Calculated properties

Within GGA-PBE, intermetallic LiLa3 [Pm-3m] is found to have a formation enthalpy of 0.14 eV atom⁻¹.

Within r²SCAN+rVV10, K2HfCl6 [Fm-3m] is found to have a formation enthalpy of -2.31 eV atom⁻¹. In the lab, it shows a formation enthalpy of -1957 kJ/mol (298 K).

intermetallic Zr2Pb [I4/mmm] was studied in r²SCAN, where its formation enthalpy equals -0.31 eV atom⁻¹.

hexagonal samarium oxide [P-3m1] was studied in r²SCAN, where its formation enthalpy equals -3.71 eV atom⁻¹. When Sm2O3 (phase not stated) is measured, the formation enthalpy is -430 kcal/mol (298 K).

Within GGA-PBE, Pa3O6Cl [R-3m] is found to have a formation enthalpy of -3.36 eV atom⁻¹.

Within r²SCAN, K2Na2Mg3H10 [I4/mmm] is found to have a formation enthalpy of -0.30 eV atom⁻¹.

B2 IrAl [Pm-3m] was studied in GGA-PBE, where its formation enthalpy equals -0.93 eV atom⁻¹. Experiment gives it a formation enthalpy of -185 kJ/mol (give or take 0.018, by direct synthesis calorimetry).

AcBO3 [Pm-3m] was studied in r²SCAN, where its formation enthalpy equals -2.26 eV atom⁻¹.